DFT results

DFT (r2SCAN) gives InAlP2 [P3m1] an effective mass of electrons of 0.36 m_0.
LAK predicts that SnGeSi2O8 [No. 35] (-3% equibiaxial strain in (001)) has an atomic volume of 8.9 Å³ per atom.
GLLB-SC gives monoclinic NaOH [P21/m] a computed minimum direct band gap of 6.878 eV.
DFT-LDA predicts that Ge5Si2C [P3m1] (-1% biaxial strain in the (0001) plane) has a strain perpendicular to the (0001) plane of 0.395 %.
SevenNet-0 (machine-learned potential) predicts that half-Heusler TiFeSb has a bulk modulus K of 131 GPa.
DFT (PBEsol) gives Co6PtPd [P4/mmm] (on the lattice of Co6PtNi) a near-Fermi-level density of states (DOS, window half-width ≈ 0.2 eV) of 1.132 states/eV per atom, a spin polarization near the Fermi level of -64.65 % and a max. atomic spin moment m_s of 1.692 μB.
PET-OMat-S (machine-learned potential) gives Co2Pt2SiGe [No. 156] a bulk modulus K of 157 GPa.
GW (G₀W₀@PBE) predicts that InGaSe2 [R3m] has a computed minimum direct band gap of 1.107 eV.
SevenNet-0+D3(BJ) (machine-learned potential) gives BaAl2ZrO6 [R32] an atomic volume of 10.9 Å³ per atom.
DFT (PBEsol) predicts that Cd2Zn3S4Se [No. 160] (-3.6% biaxial strain parallel to (0001), zero out-of-plane strain) has a direction-averaged hole mass m_h (harmonic mean) of 0.339 m_0, an E(ε) − E(0) of 29.50 meV/atom and an average of the two in-plane principal stresses (tension taken as positive) of -6.135 GPa.
PET-OMat-S+D3(BJ) (machine-learned potential) gives ZrSiTe [P4/nmm] (+1% biaxial strain in the (100) plane) an atomic volume of 20.5 Å³ per atom. Measurements on unstrained ZrSiTe (P4/nmm) find a volume of 21.66 Å³/atom (295 K, diffraction).
DFT-LDA gives Cd7S6Se [R3m] a ΔH_f of -0.65 eV/atom.
DFT (PBEsol) gives KLaSn2O6 [No. 123] a frequency of the lowest Γ-point optical mode (negative values denote imaginary frequencies) of 39.61 cm⁻¹.
MACE-MPA-0 (machine-learned potential) gives ZrGeN2 [R-3m] an elastic modulus C44 of 12.78 GPa.
rigid-ion Morse (force field) gives GeSiO4 [P21212] (+2.4% biaxial strain in the (100) plane) an atomic volume of 9.1 Å³ per atom.
WC predicts that ordered Cd0.75Mg0.25Se [No. 166] (remark: doubtful) has a near-Fermi-level density of states (DOS, window half-width ≈ 0.2 eV) of 0.142 states/eV per atom.
MACE-MPA-0 (machine-learned potential) gives PtLiSi [No. 216] (+2% equibiaxial strain in (001)) an E(ε) − E(0) of 3.155 meV/atom and an average of the two in-plane principal stresses (tension taken as positive) of 1.660 GPa.
PBE0@PBE gives ordered GaP0.5As0.5 [No. 156] (ordering with P3m1 symmetry, 17% of pairs unlike) a computed energy band gap of 2.56 eV. Experiment gives GaP0.5As0.5 (alloy, F-43m) a band gap of 2.05 eV.
DFT-LDA predicts that Cu3S2Se [No. 187] (-4.5% equibiaxial strain in (0001)) has a near-Fermi-level density of states (DOS, window half-width ≈ 0.4 eV) of 0.250 states/eV per atom, an E(ε) − E(0) of 57.60 meV/atom and an average of the two in-plane principal stresses (tension taken as positive) of -13.02 GPa.
WC predicts that a free-standing 2D crystal of germanium(II) sulfide (isotropic in-plane strain of +1.2%) has an E_vac − E_VBM of 4.90 eV.
DFT (PBEsol) predicts that ordered Mg0.5Cd0.5Te [No. 115] (-1.6% strain applied along the [001] axis) has an atomic volume of 34.3 Å³ per atom.
PET-OMAD-S (machine-learned potential) gives Al2B3N4Sb [No. 8] (remark: without LO-TO splitting) a highest phonon wavenumber at q = 0 (without LO–TO splitting) of 1237 cm⁻¹.
DFT (PBEsol) predicts that GeSi2C2Sn [No. 44] (-0.5% strain applied along the [010] axis) has an atomic volume of 14.7 Å³ per atom.
DFT-LDA gives MoReSe4 [No. 8] (remark: doubtful: it includes the strain energy of another functional's geometry) a ΔH_f of -0.44 eV/atom.
DFT (PBEsol) gives YInN2 [No. 12] (+2% strain applied along the [100] axis) a distance from Y to its farthest first-shell neighbor of 2.446 angstrom and a mean ε_trans of -0.466 %.
DFT (PBEsol) gives Sn2SiGeO8 [No. 47] (-1% equibiaxial strain in (001)) an E(ε) − E(0) of 4.348 meV/atom and an average of the two in-plane principal stresses (tension taken as positive) of -6.287 GPa.
DFT (r2SCAN) gives MAX-phase V2CGe (at the lattice parameters of Cr2CGe) an average nearest-neighbor distance of 2.139 angstrom and a mean bond length between the V site and its 3 nearest neighbours of 2.005 angstrom.
MACE-MPA-0 (machine-learned potential) gives ordered W0.25Mo0.75N [No. 156] (ordering with P3m1 symmetry, 6% of pairs unlike) an energy per atom referenced to the P-3m1 atomic arrangement of 2.387 meV/atom.
DFT (PBE) gives LaAl2C [No. 180] (at the lattice parameters of LaAl2B) a near-Fermi-level density of states (DOS, window half-width ≈ 0.4 eV) of 0.419 states/eV per atom.
DFT (PBE) predicts that CuZr [No. 8] has a near-Fermi-level density of states (DOS, window half-width ≈ 0.2 eV) of 1.032 states/eV per atom.
DFT (PBEsol) predicts that SnSi5 [I-4m2] (remark: doubtful: differences from other cells or methods may come from unequal k-meshes, smearings or other settings; without LO-TO splitting) has a highest phonon wavenumber at q = 0 (without LO–TO splitting) of 475 cm⁻¹.
DFT (r2SCAN) predicts that rock-salt magnesium selenide (+1.5% [110] uniaxial strain, lateral dimensions fixed) (remark: without LO-TO splitting) has a highest phonon wavenumber at q = 0 (without LO–TO splitting) of 184 cm⁻¹.